Computed values

When the (001) cubic tin(IV) sulfide surface (space group No. 227) (10.4 Å film) is calculated with PBE+D3, the valence band maximum below the vacuum level is 5.97 eV. In experiments on SnS2 (2H polytype, hexagonal layered, P-3m1), the ionisation energy is 6.44 eV (single crystal, (001) face, 300 K, XPS valence band and secondary electron cut-off).

We ran WC on a neutral Vac_P center (next to 3 Mo and 3 Ta) in trigonal MoWTaP3 (space group No. 156) (24-atom cell, from the pure elements) (remark: doubtful: it includes the strain energy of another functional's geometry) and found that its ΔE_f is 3.89 eV.

We ran revPBE on trigonal Ru3Al2Sc (space group No. 164) and found that its DOS within ~0.4 eV of E_F is 0.850 states/eV per atom.

We ran r2SCAN meta-GGA on a Ce_La center in L12 lanthanum tristannide (space group No. 221) (1 in 8) and found that its energy of substitution is 0.24 eV.